* cubic RbGeBr3 (Pm-3m): WC (remark: doubtful: the gap is so narrow that the bands may be inverted) electron effective mass m* 0.06 m_e
* GeSiO4 (P2), under uniaxial strain of -1.5% in the [001] direction, other dimensions fixed: HSE06@PBE computed minimum direct energy gap 6.440 eV
* Y2PF3 (Cmmm), at a pressure of 2 GPa: r2SCAN meta-GGA cell length a 7.892 angstrom, unit cell dimension b 8.554 angstrom, cell parameter along the c axis 4.118 angstrom, crystal density 3.175 g/cc, mean NN distance 2.248 angstrom, shortest F–neighbor distance in the first coordination shell 2.148 angstrom
* tetragonal barium titanate, (001) biaxial strain, ε = +2%: HSE06 hybrid DFT computed minimum direct energy gap 3.393 eV [experimental value: unstrained BaTiO3 (tetragonal, P4mm): smallest direct gap = 3.05 eV (single crystal, 298 K, from k^2 extrapolation, optical absorption edge)]
* MgCdW2O6 (Pmn21): PET-OMAD-S (machine-learned potential) bulk modulus B_0 205 GPa
* SrMg2As2 (P-3m1), in the unit cell of CaMg2As2: DFT (PBE) static ε_r 14
* cobalt(II) fluoride (P42/mnm): r2SCAN meta-GGA bulk modulus B_0 120 GPa [experimental value: bulk modulus = 104 GPa (at room temperature, by x-ray diffraction under pressure)]
* willemite-II Si3N4 (I-43d): DFT-LDA formation enthalpy -1.4 eV per atom [experimental value: Si3N4 (β, P63): formation enthalpy = -827.8 kJ/mol]
* In4B4As3Bi5 (Pmm2): PBE+D3(BJ) density of states within about 0.4 eV of the Fermi energy 0.374 states/eV per atom
* Hf2ZrTiN4 (Cmmm), +5.4% [001]/[010] shear strain: DFT (PBEsol) mean NN distance 2.197 angstrom, shortest Hf–neighbor distance in the first coordination shell 2.219 angstrom, longest Hf–X distance (X = first-shell neighbor) 2.228 angstrom
* NbRuN2 (P-6), at a pressure of 6 GPa: vdW-DF density of states within about 0.4 eV of the Fermi energy 0.608 states/eV per atom
* rock-salt lead selenide: DFT (PBEsol) VRH shear modulus G 30.12 GPa, Hill Young's modulus E_H 76.19 GPa, elastic modulus C11 139.5 GPa, elastic modulus C12 11.21 GPa, elastic modulus C44 17.17 GPa, Poisson's ratio (Hill) 0.265 [experimental value: shear modulus = 25.3 GPa (300 K, from measured sound speeds, ultrasonic pulse-echo), Young's modulus = 65.2 GPa (300 K, from measured sound speeds, ultrasonic pulse-echo), C11 = 123.7 GPa (rock salt, 298 K), C12 = 19 GPa (cubic), C44 = 16 GPa (cubic), Poisson's ratio = 0.29 (300 K, from measured sound speeds, ultrasonic pulse-echo)]
* Sc4GaN5 (R-3m): DFT (PBE) hole effective mass m_h* harmonically averaged over directions 0.623 m_e
* SbNbSe4 (Cmmm): DFT (PBEsol) crystal density 5.601 g/cc, mean NN distance 2.590 angstrom, cell length a 9.116 angstrom, unit cell dimension b 9.186 angstrom, cell parameter along the c axis 3.756 angstrom, average nearest-neighbor distance at the 3-coordinate Se site 2.671 angstrom
* BiSbSe3 (R3m): PET-MAD-S 1.6+D3(BJ) (machine-learned potential) softest optical mode frequency at q = 0 (negative if unstable) 45.62 1/cm
* GaAl2N2P (P21), in the unit cell of GaAl2N2As: DFT (PBE) hole effective mass m_h* harmonically averaged over directions 0.455 m_e